Computed values

We ran PBE on a (10-10)-oriented surface of tungsten mononitride (WN) (P63mc) (10.0 Å film) and found that its work function is 4.95 eV. Measurements on WN (phase not stated) find a work function of 5 eV.
When a 2D slab of PbO-type iron monotelluride (2 layers) is calculated with PBEsol, the work function is 4.33 eV. Experimentally, FeTe (P4/nmm) has a work function of 4.43 eV (film, 10 layers, (001) face, UPS).
We ran PBE+D3(BJ) on a sheet of TaMoSe2S2 (Cm) (2 layers) (remark: doubtful) and found that its work function is 5.41 eV.
We ran PBEsol on a (001) film of Ag (about 10 Å thick, with In for the outermost Ag) and found that its work function is 4.24 eV.
When the (001) surface of PdAl (P213) (9.8 Å film) is calculated with PBE, the work function is 4.35 eV.
When a (110)-oriented surface of W3Ge2Si4 (C2/m) (7.6 Å film) is calculated with r²SCAN, the work function is 4.29 eV.
When the (10-11) surface of trigonal Te (P3221) (8.4 Å film) is calculated with PBEsol+SOC (remark: doubtful), the work function is 4.59 eV. When Te (P3121) is measured, the work function is 5 eV (photoelectric).
We ran PBEsol on a (311)-oriented surface of copper (Cu) (4.3 Å film) and found that its work function is 4.48 eV. Experiment gives the (311) surface of Cu (Fm-3m) a work function of 4.42 eV ((311) face).
When a sheet of HfVO4 is calculated with RPBE, the work function is 5.98 eV.
When a (100)-oriented film of Al2Cd (about 9 Å thick ({110} on the underlying cubic axes)) is calculated with PBE, the work function is 3.91 eV.
We ran PW91 on a (10-10)-oriented surface of AuFeTe2 (P-3m1) (10.7 Å film) (remark: doubtful) and found that its work function is 4.65 eV.
When a sheet of TaSe2 (P63/mmc) (4 layers) is calculated with PBE+D3(BJ), the work function is 5.41 eV. As measured, TaSe2 (P63/mmc) has a work function of 5.5 eV (film, 4 layers, in-situ ultraviolet photoemission).
We ran WC on a (100)-oriented surface of ZrTiSi2 (Pmn21) (5.6 Å film) and found that its work function is 3.94 eV.
When the (100) surface of TaNbAsP (Imm2) (10.1 Å film) is calculated with PBEsol, the work function is 4.75 eV.
We ran revPBE on a (11-20)-oriented surface of NaNbO2 (P63/mmc) (6.0 Å film) and found that its work function is 1.81 eV.
When a (100)-oriented surface of RuCuAl4 (I422) (5.9 Å film) is calculated with PBEsol, the work function is 4.27 eV.
When a 2D slab of 1T-tantalum disulphide (P-3m1) (5 layers) is calculated with r2SCAN+D3(BJ), the work function is 5.13 eV. As measured, TaS2 (P-3m1) has a work function of 5.2 eV.
We ran PBE on a (100)-oriented surface of CoNiCu (C2/m) (18.3 Å film) and found that its work function is 5.21 eV.
When a 2D slab of CdI2-type iron diiodide (3 layers) is calculated with r²SCAN (remark: not the ground state), the work function is 4.99 eV.
When a (100)-oriented surface of orthorhombic nickel monosilicide (Pnma) (10.2 Å film) is calculated with revPBE, the work function is 4.56 eV. Measurements on NiSi (Pnma) find a work function of 4.84 eV.
We ran LDA on a (100)-oriented film of CaPd2As2 (about 9 Å thick (on the ordered crystal's own axes), with P for the outermost As) and found that its work function is 4.30 eV.
When a (11-20)-oriented surface of Zr2CN (R-3m) (6.5 Å film) is calculated with PBE, the work function is 3.25 eV.
When the (11-20) surface of Li4MgHg2Ge (R3m) (9.1 Å film) is calculated with r2SCAN+SOC, the work function is 3.60 eV.
When a (111)-oriented surface of L12 scandium trialuminide (Pm-3m) (14.1 Å film) is calculated with r²SCAN, the work function is 4.39 eV.